First-principles data

Within PBEsol, a Ti3CN2(010) slab (space group Cmmm) (19.1 Å thick layer) is found to have a work function Φ of 3.46 eV.
Within PBE, the (100) surface of Ni3Sn (space group Pmmn) (4.3 Å film) is found to have a work function Φ of 4.63 eV.
Within PBE, a Ni2SbTe2(11-20) slab (space group P63/mmc) (3.9 Å thick layer) is found to have a work function Φ of 4.35 eV.
Within LDA, an ordered Ta0.5Nb0.5N(11-20) slab (space group P-6m2) (7.4 Å thick layer) is found to have a work function Φ of 4.10 eV.
Within PBE, a CoNiSi4(11-20) slab (space group R-3m) (3.8 Å thick layer) is found to have a work function Φ of 4.64 eV.
a titanium monosilicide(010) slab (space group Cmmm) (16.4 Å thick layer) was studied in r2SCAN, where its work function Φ equals 3.55 eV.
A nanosheet of α-titanium tribromide (N = 2 layers) was studied in PBE+D3(BJ), where its work function Φ equals 4.96 eV.
The (110) surface of RhO2 (space group P42/mnm) (6.3 Å film) was studied in optB88-vdW, where its work function Φ equals 6.79 eV.
The (11-20) surface of PbGeCSi (space group R3m) (7.6 Å film) was studied in LDA, where its work function Φ equals 4.41 eV.
As measured, the (110) surface of Cu (Fm-3m) has a work function of 4.48 eV (single crystal, (110) face, photoelectric yield). Within PBEsol, a copper(110) slab (5.1 Å thick layer) is found to have a work function Φ of 4.56 eV.
A (001) thin film of indium (thickness of about 12 Å, with substitution of the outermost In by Ti) was studied in PBEsol, where its work function Φ equals 3.78 eV.
Within PBE, the (001) surface of η-AuSn4 (space group Ccce) (6.7 Å film) is found to have a work function Φ of 3.99 eV.
As measured, the (001) surface of Nb (Im-3m) has a work function of 4.02 eV (bcc, single crystal, (001) face). a niobium(001) slab (4.9 Å thick layer) was studied in MS2, where its work function Φ equals 3.72 eV.
Within PBEsol, a (010) thin film of InPb (thickness ≈ 10 Å, indexed as {110} in the underlying cubic cell, Sn substituted for the outermost In) is found to have a work function Φ of 3.86 eV.
Experimentally, Co (fcc, Fm-3m) has a work function of 5 eV. Within PBE, a fcc cobalt(111) slab (12.2 Å thick layer) is found to have a work function Φ of 4.98 eV.
an ordered PtGe0.5Si0.5(100) slab (space group Pmma) (7.5 Å thick layer) was studied in RPBE, where its work function Φ equals 4.72 eV.
A sheet of WSSe (space group R3m) (4 layers) was studied in PBE+D3(BJ) (remark: doubtful), where its work function Φ equals 3.21 eV.
a CuAs2(100) slab (space group Pnnm) (7.1 Å thick layer) was studied in PW91, where its work function Φ equals 3.93 eV.
an AlTaCSi(11-20) slab (space group R3m) (6.1 Å thick layer) was studied in PBEsol, where its work function Φ equals 4.10 eV.
a RuNiCu(110) slab (space group I4mm) (5.5 Å thick layer) was studied in PBE, where its work function Φ equals 4.75 eV.
The (11-20) surface of PdInSn (space group P3m1) (6.8 Å film) was studied in r2SCAN, where its work function Φ equals 4.32 eV.
The (100) surface of RuCoSi2 (space group P21) (13.8 Å film) was studied in PBE, where its work function Φ equals 4.42 eV.
a CoAgCu(11-20) slab (space group P3m1) (4.0 Å thick layer) was studied in r2SCAN (remark: not the ground state), where its work function Φ equals 4.30 eV.
Within PBEsol, the (11-20) surface of AlCu (space group R-3m) (4.1 Å film) is found to have a work function Φ of 4.58 eV.
Within LDA, the (11-20) facet of sudburyite (palladium antimonide) (space group P63/mmc) (8.1 Å thick layer) is found to have a work function Φ of 4.97 eV.
The (001) surface of AlW2 (space group Fmmm) (13.1 Å film) was studied in BLYP, where its work function Φ equals 4.80 eV.
The (110) surface of SrCu2N2 (space group P2/m) (7.5 Å film) was studied in PBEsol, where its work function Φ equals 3.51 eV.
a NiCu2Al3(10-10) slab (space group P-3m1) (10.7 Å thick layer) was studied in PBEsol, where its work function Φ equals 4.52 eV.
a HfTaB2(110) slab (space group P4/mmm) (9.3 Å thick layer) was studied in PBEsol, where its work function Φ equals 5.00 eV.
a RuAs4(010) slab (space group P21/c) (5.1 Å thick layer) was studied in r2SCAN+rVV10, where its work function Φ equals 4.69 eV.
Within PBE, a TaNb2CN2(001) slab (space group Immm) (9.5 Å thick layer) is found to have a work function Φ of 3.38 eV.
The neutral point defect Sn_S (site 3 of 3) in a sheet of TaSn2S5Se (36-atom simulation cell) was studied in PBE (remark: doubtful), where its work function Φ equals 5.53 eV.